{"compound": "DyNi2B6", "space_group": "Immm, orthorhombic", "system": "without spin polarization", "method": "PBE", "D_calc [g cm⁻³]": 7.02, "density of states at the Fermi level [per eV per atom]": 0.30}
{"compound": "K4CuF6", "space_group": "I4/mmm, tetragonal", "method": "HSE06", "theoretical band gap Eg [eV]": 2.76}
{"compound": "BaGa2Se4", "space_group": "I422", "method": "rev-vdW-DF2", "formation enthalpy [eV atom⁻¹]": -1.08}
{"compound": "Y2V2O3S2", "space_group": "I4/mmm", "method": "r2SCANh", "maximum local moment m_max [μB]": 1.91, "magnetization [T]": 0.00, "lowest energy among non-FM spin configurations, referenced to FM [meV per magnetic atom]": -416}
{"compound": "Rb2LuScCl6", "space_group": "P-3m1, trigonal", "method": "HSEsol", "theoretical band gap Eg [eV]": 0.00}
{"compound": "delafossite AgCrO2", "space_group": "R-3m, rhombohedral", "method": "G₀W₀@HSE06", "minimum spin-conserving direct band gap (HSE06+G0W0) [eV]": 3.80, "spin splitting of the conduction band edge (HSE06+G0W0) [eV]": 0.00, "HSE06+G0W0 band gap [eV]": 3.44, "exchange splitting of the valence band maximum from G0W0 on top of HSE06 [eV]": 0.00, "experiment": "band gap 1.68 eV"}
{"compound": "NbReO4Cl4", "space_group": "Amm2, orthorhombic", "method": "r2SCAN+rVV10", "theoretical smallest direct bandgap minus fundamental bandgap of an isolated layer [eV]": 0.04, "monolayer ionization potential [eV]": 8.41, "ΔE_vac across an isolated layer [eV]": 0.00, "theoretical bulk-to-monolayer band-gap widening [eV]": 0.18, "areal magnetization of an isolated monolayer [μB per nm²]": 0}
{"compound": "CaNiBN", "space_group": "P4/nmm, tetragonal", "method": "PBE", "net magnetic moment μ [μB per atom]": 0.00}
{"compound": "GdBrCl", "space_group": "P63mc", "method": "r2SCAN+rVV10", "D_calc [g cm⁻³]": 5.41, "cohesive energy [eV atom⁻¹]": 4.56}
{"compound": "Mn3Ir3Ge2B", "space_group": "P-62m", "system": "double counting: fixed, kelvin: 600", "method": "PBEsol+DMFT at 600 K with a fixed double counting", "magnetic-ion PDOS normalized to the total DOS at the poorer DMFT gap edge (0 when the gap is absent or determined by a wide band) [%]": 0.0}
{"compound": "Y2Fe9Si8", "space_group": "R-3m", "method": "r2SCAN", "maximum local moment m_max [μB]": 2.29, "magnetization [T]": 0.00, "absolute value of the spin polarization at EF [%]": 0.0, "lowest energy among non-FM spin configurations, referenced to FM [meV per magnetic atom]": -47.4}
{"compound": "CsInP2", "space_group": "P21", "method": "r2SCAN+rVV10", "net magnetic moment μ [μB per atom]": 0.00}
{"compound": "Sc2Ir", "space_group": "I4/mcm, tetragonal", "method": "r2SCAN", "remark": "the magnetic order is undecided", "maximum local moment m_max [μB]": 0.10, "magnetization [T]": 0.07, "absolute value of the spin polarization at EF [%]": 20, "lowest energy among non-FM spin configurations, referenced to FM [meV per magnetic atom]": 2}
{"compound": "SrCa2WO6", "space_group": "R3, rhombohedral", "method": "r2SCAN", "net magnetic moment μ [μB per atom]": 0.00}
{"compound": "NbSeS", "space_group": "P63mc, hexagonal", "method": "optB86b-vdW", "D_calc [g cm⁻³]": 5.57, "density of states at the Fermi level [per eV per atom]": 0.96}
{"compound": "Ho4OsZn3", "space_group": "Im-3m, cubic", "method": "r2SCAN", "remark": "4f moments left out", "net magnetic moment μ [μB per atom]": 0.00}
{"compound": "C1b MgAgAs", "method": "PBE", "net magnetic moment μ [μB per atom]": 0.00}
{"compound": "Cs4Sn3I2Br10", "space_group": "P4/m, tetragonal", "method": "r2SCAN+rVV10", "cell volume per atom [Å3/atom]": 37.6}
{"compound": "LiLa3MnSb4", "space_group": "I212121, orthorhombic", "method": "r2SCAN", "formation enthalpy [eV atom⁻¹]": -1.02}
{"compound": "Li3BiO4", "space_group": "I4/mmm, tetragonal", "method": "HSE06", "theoretical direct gap Eg^dir [eV]": 2.82}
{"compound": "U4TiC3", "space_group": "R-3m, rhombohedral", "method": "r2SCAN", "remark": "the magnetic order is undecided", "maximum local moment m_max [μB]": 0.49, "magnetization [T]": 0.20, "absolute value of the spin polarization at EF [%]": 42, "lowest energy among non-FM spin configurations, referenced to FM [meV per magnetic atom]": 0.0}
{"compound": "BaAuSn", "space_group": "P-62m, hexagonal", "method": "PBE", "D_calc [g cm⁻³]": 8.28, "decomposition energy ΔEd (compound minus competing phases) [meV atom⁻¹]": 37, "cohesive energy [eV atom⁻¹]": 3.37, "density of states at the Fermi level [per eV per atom]": 0.47}
{"compound": "NaP2N3F2", "space_group": "Cm", "method": "HSE06", "theoretical band gap Eg [eV]": 6.34}
{"compound": "Ag3TaTe4", "space_group": "P-43m, cubic", "method": "HSE06", "cell volume per atom [Å3/atom]": 34.5}
{"compound": "Pb3WO6", "space_group": "Pc", "method": "r2SCAN", "net magnetic moment μ [μB per atom]": 0.00}
{"compound": "EuH4B2O2", "space_group": "P1, triclinic", "method": "r2SCAN", "maximum local moment m_max [μB]": 6.76, "magnetization [T]": 0.99, "lowest energy among non-FM spin configurations, referenced to FM [meV per magnetic atom]": 2}
{"compound": "EuCr2O4", "space_group": "P21/m, monoclinic", "method": "r2SCAN+U", "D_calc [g cm⁻³]": 6.12, "decomposition energy ΔEd (compound minus competing phases) [meV atom⁻¹]": 7}
{"compound": "Zn4TlAs3", "space_group": "P4/mmm, tetragonal", "method": "r2SCAN+rVV10", "density of states at the Fermi level [per eV per atom]": 0.031}
{"compound": "LiEu4MgN2", "space_group": "R-3m, rhombohedral", "method": "r2SCAN", "D_calc [g cm⁻³]": 5.54, "decomposition energy ΔEd (compound minus competing phases) [meV atom⁻¹]": 34, "cohesive energy [eV atom⁻¹]": 3.36, "density of states at the Fermi level [per eV per atom]": 0.99}
{"compound": "PCl5", "space_group": "I4/m, tetragonal", "method": "r2SCAN+D4", "theoretical band gap Eg [eV]": 2.24}
{"compound": "Li3AsO4", "space_group": "I-42m, tetragonal", "method": "r2SCAN", "formation enthalpy [eV atom⁻¹]": -2.07, "experiment": "Li3AsO4 (Pmn21): formation enthalpy -1702 kJ/mol, or -2.205 eV/atom (298 K, Barin's thermochemical tables)"}
{"compound": "CeCrFeB6", "space_group": "Imm2", "method": "r2SCAN", "net magnetic moment μ [μB per atom]": 0.00}